First-principles data

| crystal | space group | case | theory | remark | result | experiment |
|---|---|---|---|---|---|---|
| potassium rubidium thallium iodide (KRbTlI3) | #15 | - | PET-MAD-S 1.6 (machine-learned potential) | - | speed of sound (shear waves, polycrystal) 1.189 km/s; Debye temperature from elastic constants 110.0 K | - |
| CsH2As | C2 | - | r2SCAN+D4 | - | lowest q = 0 optical phonon frequency ν_opt (minus sign if imaginary) 50.18 cm-1; average ε∞ 3.790; static refractive index n(0) averaged over directions 1.947 | - |
| rubidium lithium cadmium oxide (RbLiCd3O4) | #8 | - | hybrid DFT (HSE06) | - | enthalpy of formation -1.2 eV atom⁻¹ | - |
| Co-Pt-Cu compound CoPtCu10 | #12 | at 1.5 GPa | MACE-MPA-0 (machine-learned potential) | without LO-TO splitting | highest phonon wavenumber at q = 0 (without LO–TO splitting) 246 cm-1 | - |
| W-Pt compound WPt4 | #87 | - | hybrid DFT (HSE06) | - | density of electronic states g(E) within roughly 0.4 eV on either side of the Fermi level 0.587 states/eV per atom; highest zone-center phonon frequency of the computed cell 181.8 cm-1 | - |
| AuCaBi | F-43m | - | PET-MAD-S 1.6 (machine-learned potential) | - | volume per atom 28 A^3/atom | volume = 26.80 Å³/atom (diffraction) |
| cesium gold copper arsenide (Cs4AuCuAs2) | #12 | +1.5% uniaxial strain along [100] | DFT (r2SCAN) | - | lowest q = 0 optical phonon frequency ν_opt (minus sign if imaginary) 34.32 cm-1 | - |
| Cd2STe | P-4m2 | - | GLLB-SC | - | calculated minimum vertical band gap 1.261 eV | - |
| vanadium rhodium silicide (V6RhSi) | #200 | - | hybrid DFT (HSE06) | - | calculated E_gap 0.0 eV | - |
| lanthanum thallium selenide (LaTlSe2) | #194 | - | DFT (PBEsol) | - | static refractive index n(0) averaged over directions 2.841; ne − no 0.060 | - |
| BCs3OS2 | #6 | - | DFT-LDA | - | enthalpy of formation -1.4 eV atom⁻¹ | - |
| potassium thallium copper chloride (KTlCu2Cl4) | #23 | - | DFT (PBEsol) | - | static k value 10 | - |